O3-NaO2Sc (space group R-3m, No. 166)
functional: r²SCAN, of the electrons alone, at long wavelengths
birefringence: 0.251
refractive index: 1.886

AuLaO2 (space group R-3m, No. 166)
functional: HSE06, of the electrons alone, at long wavelengths
birefringence: 0.028
refractive index: 2.092

Ca3Fe2O12SiZr2 (space group I4_1/acd, No. 142)
functional: HSE06, on the structure from r²SCAN+U, of the electrons alone, at long wavelengths
birefringence: 0.009
refractive index: 1.937

Sr2OTe (space group P4/nmm)
functional: HSEsol, of the electrons alone, at long wavelengths
birefringence: 0.086
refractive index: 2.174

AgCuGeTe4Zn (space group I-4, No. 82)
functional: r²SCAN, of the electrons alone, at long wavelengths
birefringence: 0.121
refractive index: 3.627

Cd4ZnS5 (space group R3m)
functional: r²SCAN, of the electrons alone, at long wavelengths
birefringence: 0.015
refractive index: 2.347

barium orthotitanate (space group P2_1/c, No. 14)
functional: HSE06, of the electrons alone, at long wavelengths
birefringence: 0.042
refractive index: 1.862
measured: refractive index = 1.891 (at 589 nm, least principal value)

AgHgI4Li (space group I-4, No. 82)
functional: r²SCAN, of the electrons alone, at long wavelengths
birefringence: 0.036
refractive index: 2.137

CuMnNiO4 (space group Imma, No. 74)
functional: HSE06, on the structure from r²SCAN+U, of the electrons alone, at long wavelengths
birefringence: 0.453
refractive index: 2.429

CaO5Sr4 (space group R-3m, No. 166)
functional: PBE0, of the electrons alone, at long wavelengths
birefringence: 0.000
refractive index: 1.833

GeHg3O4 (space group P1, No. 1)
functional: r²SCAN, of the electrons alone, at long wavelengths
birefringence: 0.559
refractive index: 2.213

LuTiTaO6 (space group P21/c)
functional: r²SCANh, of the electrons alone, at long wavelengths
birefringence: 0.092
refractive index: 2.146

Mg2Nb2O8V (space group C2/c, No. 15)
functional: HSE06, on the structure from r²SCAN+U, of the electrons alone, at long wavelengths
birefringence: 0.077
refractive index: 2.137

NaNb3O8 (space group P21/c)
functional: HSE06, of the electrons alone, at long wavelengths
birefringence: 0.091
refractive index: 2.123

ilmenite NiTiO3 (space group R-3)
functional: HSE06, on the structure from r²SCAN+U, of the electrons alone, at long wavelengths
birefringence: 0.151
refractive index: 2.269

O5Sc2Ti (space group Cmcm, No. 63)
functional: r²SCAN, of the electrons alone, at long wavelengths
birefringence: 0.065
refractive index: 2.107

cristobalite-type boron phosphate
functional: r²SCAN, of the electrons alone, at long wavelengths
birefringence: 0.008
refractive index: 1.601
measured: size of the birefringence = 0.0056 (at 589 nm), refractive index = 1.597 (high-cristobalite type, at 589 nm, mean index)

Li4TiO4 (space group Cmcm)
functional: HSE06, of the electrons alone, at long wavelengths
birefringence: 0.050
refractive index: 1.729

Bi14MoO24 (space group P1, No. 1)
functional: r²SCANh, of the electrons alone, at long wavelengths
birefringence: 0.017
refractive index: 2.205

scheelite-type barium tungstate (space group I4_1/a, No. 88)
functional: HSE06, of the electrons alone, at long wavelengths
birefringence: 0.002
refractive index: 1.769
measured: refractive index = 1.84

CsHO4SiSr (space group P2_1, No. 4)
functional: r²SCANh, of the electrons alone, at long wavelengths
birefringence: 0.045
refractive index: 1.567

CuFeO6Pr2 (space group P2_1/c, No. 14)
functional: PBEsol+U, on the structure from r²SCAN+U, of the electrons alone, at long wavelengths
birefringence: 0.247
refractive index: 4.646

Mg2SSe (space group P-4m2, No. 115)
functional: HSE06, of the electrons alone, at long wavelengths
birefringence: 0.001
refractive index: 2.002

Ca3Al2O6 (space group R-3)
functional: PBE0, of the electrons alone, at long wavelengths
birefringence: 0.014
refractive index: 1.697
measured: Ca3Al2O6 (phase not stated): refractive index = 1.71 (at 589 nm, cubic)